Simulation summary

| crystal | symmetry | system | method | remark | result | experiment |
|---|---|---|---|---|---|---|
| PdS₂ (palladium disulfide) | Pbca, orthorhombic | (001)-plane biaxial strain: +1% | PBE+D3(BJ) | - | maximum distance from Pd to its first-shell neighbors 2.360 Å; ε_⊥ (normal to the (001) plane) -2.824 % | - |
| Ge₂SbAuTe₅ | P3m1, trigonal | (0001)-plane biaxial strain: -2% | rev-vdW-DF2 | - | density of states N(E) averaged over approximately E_F ± 0.2 eV 0.624 states/eV per atom; strain-induced change in total energy 4.446 meV/atom; half-trace of the in-plane stress tensor (compression negative) -1.163 GPa | - |
| SrAl2TiO6 | R32 | - | PBEsol | - | hole effective mass m_h* harmonically averaged over directions 1.304 mₑ | - |
| In4AlN5 | R-3m | - | MACE-MPA-0 (machine-learned potential) | - | average volume per atom 12.1 A^3/atom | - |
| Ni-diopside (CaNiSi₂O₆) | - | -1% [001] uniaxial strain | PBE | - | total magnetic moment per atom 0.20 μ_B/atom | - |
| WMoO₆ (tungsten molybdenum oxide) | Cmcm, orthorhombic | (001)-plane biaxial strain: -3% | PBEsol | - | average volume per atom 13.2 A^3/atom | - |
| Fe3PtNi8 | C2/m | - | MACE-MPA-0 (machine-learned potential) | - | bulk modulus K 216 GPa | - |
| BiSeBr (bismuth selenobromide) | Pnma, orthorhombic | +1.6% [100] uniaxial strain | PBE+D3(BJ) | - | maximum distance from Br to its first-shell neighbors 3.064 Å | - |
| MgZnSe₂ (magnesium zinc selenide) | R3̄m, rhombohedral | - | PET-MAD-S 1.6 (machine-learned potential) | doubtful: the cell is unstable against strain in DFT | stiffness matrix element C44 29.58 GPa; ν_H 0.307; polycrystalline longitudinal elastic wave velocity v_l 4.671 km/s; transverse wave speed c_T in a polycrystalline solid 2.466 km/s; Θ_D (elastic) 303.6 K | - |
| Fe-Rh-Ni compound FeRhNi₂ | R3̄m, rhombohedral | - | PBEsol | doubtful: the average over energy may be far from the value at the Fermi level itself, and can even change the other way | density of states N(E) averaged over approximately E_F ± 0.2 eV 1.290 states/eV per atom; Fermi-surface average of v_F 2.667 10⁵ m/s; spin polarization near the Fermi level -39.20 % | - |
| Pt₃SSe₃Te₂ | P3m1, trigonal | (0001)-plane biaxial strain: +1.5% | PBE+D3(BJ) | doubtful | density of states N(E) averaged over approximately E_F ± 0.2 eV 0.301 states/eV per atom | - |
| Pd3AlPb2Br2 | Imm2 | at 1.5 GPa | rev-vdW-DF2 | - | density of states N(E) averaged over approximately E_F ± 0.2 eV 0.350 states/eV per atom | - |
| Mg₃Se₂Te | P3̄m1, trigonal | - | PET-OMat-S (machine-learned potential) | - | average volume per atom 22.8 A^3/atom | - |
| Ni-Pd compound Ni₃Pd | Fm3̄m, cubic | P = 4 GPa | PBEsol | - | total magnetic moment per atom 0.54 μ_B/atom | Ni0.75Pd0.25 (alloy, Fm-3m) at ambient pressure: saturation moment per atom 0.59 μB |
| TaMoN₂ (tantalum molybdenum nitride) | P6̄, hexagonal | +2% [112̄0] uniaxial strain | PET-OMat-S (machine-learned potential) | - | average volume per atom 11.2 A^3/atom | - |
| IrWO₅ (iridium tungsten oxide) | Amm2, orthorhombic | (001)-plane biaxial strain: -1.6% | r²SCAN | - | density of states N(E) averaged over approximately E_F ± 0.2 eV 0.219 states/eV per atom; strain-induced change in total energy 13.92 meV/atom; half-trace of the in-plane stress tensor (compression negative) -10.63 GPa | - |
| LiAuO (lithium gold oxide) | Fddd, orthorhombic | P = 5 GPa | PBE | - | hole effective mass m_h* harmonically averaged over directions 0.183 mₑ | - |
| Mn-Fe-Pd compound MnFePd₆ | P4/mmm, tetragonal | - | PBEsol | - | total magnetic moment per atom 1.09 μ_B/atom | - |
| rhombohedral BTO | R3m, rhombohedral | - | r2SCAN0 | - | calculated smallest direct gap 5.585 eV | BaTiO3 (tetragonal, P4mm): smallest direct gap 3.05 eV (single crystal, 298 K, from k^2 extrapolation, optical absorption edge) |
| Cd₂AsI | R3m, rhombohedral | P = 2 GPa | PBE | - | cell length a 4.498 Å; cell parameter along the c axis 22.31 Å; ρ_calc 5.439 g/cm^3; mean nearest-neighbor separation 2.676 Å; mean radius of the first coordination shell around the cadmium site 2.585 Å | - |
| alpha-gallium nitride | - | - | GLLB-SC | - | calculated band-gap energy 3.23 eV | band gap 3.4 eV (wurtzite, optical) |
| Ta₂VC₃ (tantalum vanadium carbide) | C2/m, monoclinic | chemically ordered, Immm | r²SCAN | - | density of states N(E) averaged over approximately E_F ± 0.4 eV 0.439 states/eV per atom | - |
| In₂GeSiO₇ | Cm, monoclinic | - | PBEsol | - | minimum first-shell distance around O 1.611 Å; maximum distance from O to its first-shell neighbors 1.762 Å | - |
| PbSi₄C₇ | P6̄, hexagonal | - | PBE+D3(BJ) | - | calculated band-gap energy 0.24 eV | - |
| Ru-Pt compound Ru₃Pt | Pmm2, orthorhombic | - | r²SCAN | - | formation energy 0.05 eV per atom | - |
| NaSrIn₃P₄ (sodium strontium indium phosphide) | P4̄3m, cubic | - | PBE | - | G_Hill 13.16 GPa; aggregate Young's modulus Y (VRH) 35.94 GPa; stiffness matrix element C11 66.52 GPa; stiffness matrix element C12 33.37 GPa; stiffness matrix element C44 11.27 GPa | - |
| rhombohedral molybdenum disulphide | - | (0001)-plane biaxial strain: -1% | PBE+D3(BJ) | without LO-TO splitting | highest Γ-point phonon frequency 467 cm-1 | unstrained MoS2 (P63/mmc): highest zone-centre phonon 470 cm⁻¹ (300 K, infrared reflectivity) |
| LiH2OCl | Cmcm | +1.5% biaxial strain in the (100) plane | WC | - | strain-induced change in total energy 0.821 meV/atom; half-trace of the in-plane stress tensor (compression negative) 0.807 GPa | - |
| Ag₂InAlSe₄ (silver indium aluminum selenide) | C2, monoclinic | - | MACE-MPA-0 (machine-learned potential) | - | average volume per atom 27.2 A^3/atom | - |
| H4InNF4 | I4/mcm | - | PET-MAD-S 1.6+D3(BJ) (machine-learned potential) | - | formation energy -1.67 eV per atom | - |
| ScN (scandium nitride) | Fm3̄m, cubic | lattice parameters set to InN values | HSEsol | - | calculated smallest direct gap 2.108 eV | unstrained ScN (rock-salt, Fm-3m): smallest direct gap 2.1 eV |
| ZrTi3Si8 | C222 | -1% uniaxial strain along [100] | PBEsol | - | cell length a 8.219 Å; lattice constant b 8.639 Å; cell parameter along the c axis 4.845 Å; ρ_calc 4.435 g/cm^3; mean nearest-neighbor separation 2.544 Å; minimum first-shell distance around Si 2.514 Å | - |